{"compound": "hcp Ag", "space_group": "P63/mmc", "system": "at 4.5 GPa", "method": "DFT (PBEsol)", "computed band gap Eg [eV]": 0.00, "measured": "Ag (Fm-3m) at ambient pressure: band gap = 0 eV (a metal, no gap)"}
{"compound": "K2BrF", "space_group": "P4/mmm", "method": "DFT (PBEsol)", "bulk modulus B [GPa]": 19}
{"compound": "3C-silicon carbide", "space_group": "F-43m", "method": "DFT (PBE)", "V/N [Å^3/atom]": 10.5, "measured": "volume = 10.35 Å³/atom (diffraction)"}
{"compound": "BN (boron nitride)", "space_group": "Fmm2", "system": "-0.5% (010) biaxial strain", "method": "DFT (r2SCAN)", "computed minimum vertical band gap [eV]": 5.180, "measured": "BN (hexagonal (layered), P63/mmc): smallest direct gap = 6.42 eV (film, 300 K, photocurrent excitation spectroscopy)"}
{"compound": "GaAlN2", "space_group": "R-3m", "system": "in the ScGaN2 lattice", "method": "DFT (LDA)", "directionally averaged hole effective mass (harmonic mean) [m_0]": 0.775}
{"compound": "rocksalt hafnium carbide", "method": "DFT (PBE)", "enthalpy of formation [eV per atom]": -0.99, "measured": "formation enthalpy = -208 kJ/mol (298 K)"}
{"compound": "BaTe3", "space_group": "P-421m", "method": "SCAN", "remark": "doubtful: this method may have relaxed the cell to another structure than the given one", "conduction-band effective mass [m_0]": 0.42}
{"compound": "AlScYN3", "space_group": "P3m1", "system": "(0001) biaxial strain, ε∥ = -3%, ε⊥ = 0", "method": "RPBE", "computed minimum vertical band gap [eV]": 1.360}